Calculated properties

When CuI (sphalerite, F-43m) is measured, the band gap is 2.95 eV (298 K, direct). When CuI (copper(I) iodide) (space group F-43m) is calculated with HSE, the theoretical band gap with spin-orbit coupling is 2.55 eV.
As measured, In0.5Ga0.5Sb (alloy, F-43m) has a band gap of 0.34 eV. When ordered In0.5Ga0.5Sb (space group P-4m2) is calculated with dielectric-dependent hybrid r2SCAN, the theoretical band gap with spin-orbit coupling is 0.08 eV.
Measurements on BeSe (F-43m) find a band gap of 4.0 eV. When BeSe (space group F-43m) is calculated with r2SCAN+rVV10, the theoretical band gap with spin-orbit coupling is 2.92 eV.
We ran HSE on SrZrO3 (strontium zirconate) (space group Pnma) and found that its theoretical band gap with spin-orbit coupling is 5.30 eV.
Experiment gives AgGaSe2 (I-42d) a band gap of 1.79 eV (single crystal, 80 K, optical absorption edge). We ran dielectric-dependent hybrid r2SCAN on AgGaSe2 (silver gallium selenide) (space group I-42d) and found that its theoretical band gap with spin-orbit coupling is 1.63 eV.
As measured, AgInSe2 (I-42d) has a band gap of 1.24 eV (chalcopyrite, 300 K). We ran dielectric-dependent hybrid r2SCAN on AgInSe2 (space group I-42d) and found that its theoretical band gap with spin-orbit coupling is 1.07 eV.
We ran HSE on MoS2 (molybdenum disulfide) (space group P63/mmc) and found that its theoretical band gap with spin-orbit coupling is 1.45 eV.
As measured, InN (phase not stated) has a band gap of 0.7 eV (typical value). We ran dielectric-dependent hybrid r2SCAN on InN (indium nitride) (space group P63mc) and found that its theoretical band gap with spin-orbit coupling is 0.79 eV.
Experimentally, AgAlS2 (I-42d) has a band gap of 3.13 eV (single crystal, room-temperature gap). We ran HSE on AgAlS2 (silver aluminum sulfide) (space group I-42d) and found that its theoretical band gap with spin-orbit coupling is 3.19 eV.
As measured, ZnTe (F-43m) has a band gap of 2.26 eV (298 K). When ZnTe (zinc telluride) (space group F-43m) is calculated with HSE, the theoretical band gap with spin-orbit coupling is 2.05 eV.
In experiments on LaAlO3 (R-3c), the band gap is 5.6 eV (perovskite). When LaAlO3 (lanthanum aluminate) (space group R-3c) is calculated with dielectric-dependent hybrid r2SCAN, the theoretical band gap with spin-orbit coupling is 6.18 eV.
We ran r2SCAN+rVV10 on Ge (germanium) (space group Fd-3m) and found that its theoretical band gap with spin-orbit coupling is 0.34 eV.